DFT results

Co4Fe3Ge in P4/mmm, tetragonal, at 8 GPa / PBEsol+SOC / total magnetic moment per atom: 1.78 μB/atom
F6FrOs in R-3m, rhombohedral, -2% biaxial strain in the (10-10) plane / r²SCAN / total magnetic moment per atom: 0.38 μB/atom
CaMo2O4 in I4_1/amd, tetragonal, +1.2% uniaxial strain along [100] / AM05 / total magnetic moment per atom: 0.00 μB/atom
Cl2MnO2Sr2 in I4/mmm, tetragonal, +1.6% uniaxial strain along [001] / HSE06 / total magnetic moment per atom: 0.71 μB/atom
AlAuV in P6_3/mmc, hexagonal / LDA (remark: not the ground state) / total magnetic moment per atom: 0.52 μB/atom
Al3Li2NiY3 in P-62m, hexagonal / optB86b-vdW / total magnetic moment per atom: 0.00 μB/atom
Fe3Ni3Zn2C2 in Fmmm / WC / total magnetic moment per atom: 0.49 μB/atom
Al3CoGa2Nb3 in P-62m, hexagonal, on the lattice of Nb3CoAl3Si2 / HSE06 / total magnetic moment per atom: 0.24 μB/atom
Co3Ir in P-6m2, hexagonal / r²SCAN+rVV10 / total magnetic moment per atom: 1.52 μB/atom
CoGaRe2 in F-43m, cubic, on the lattice of Mn2CoGa / PBEsol+SOC / total magnetic moment per atom: 0.40 μB/atom
NaRhF6 in R-3, -2.4% biaxial strain in the (0001) plane, other dimensions held / AM05 / total magnetic moment per atom: 0.25 μB/atom
Heusler Co2FeGe in Fm-3m, cubic / PBEsol / total magnetic moment per atom: 1.35 μB/atom; vs measured: saturation moment per atom 1.385 μB (full-Heusler)
Fe4Ag5 in I4/mmm, on the lattice of Fe4Pt5 / PBEsol / total magnetic moment per atom: 1.12 μB/atom
layered lithium manganese(III) oxide / MS-PBEl (remark: not the ground state) / total magnetic moment per atom: 1.00 μB/atom
HfMn3P2 in I4mm, tetragonal, on the lattice of HfTi3P2 / AM05 / total magnetic moment per atom: 1.23 μB/atom
GeMn2Te4 in I-42m, tetragonal / TASK / total magnetic moment per atom: 0.00 μB/atom